Calculations on a sheet of Bi2Sb4STe8 (Cm) (1 layer) with DFT-LDA yield an IP of 5.25 eV.
Calculations on the (111) surface of ceria (CeO2) (Fm-3m) (6.2 Å film) with optB88-vdW yield an IP of 6.37 eV. Measurements on CeO2 (Fm-3m) find an ionisation energy of 7.55 eV (film, (111) face, photoelectron spectroscopy).
Calculations on a (001)-oriented surface of mercuric selenide (Pmmn) (6.4 Å thick) with PBEsol+D3 yield an IP of 4.67 eV. As measured, HgSe (F-43m) has an ionisation energy of 5.8 eV (photoelectric threshold).
Calculations on a sheet of BiSbSeTe2 (R3m) (3 layers) with hybrid DFT (HSE06) (remark: doubtful) yield an IP of 5.68 eV.
With DFT (r2SCAN), we obtain for a (110)-oriented surface of InGeI3 (Cmcm) (16.5 Å thick) an IP of 5.79 eV.
With DFT-LDA, we obtain for a (11-20)-oriented surface of SrZrPI (R3m) (8.1 Å thick) an IP of 2.71 eV.
Calculations on a slab model of the (11-20) surface of MgCd2HgTe4 (ca. 9 Å thick, outermost tellurium exchanged for selenium) with HSEsol yield an IP of 5.97 eV.
With DFT-LDA, we obtain for the (11-20) surface of Al2BP2As (P3m1) (9.2 Å film) an IP of 5.34 eV.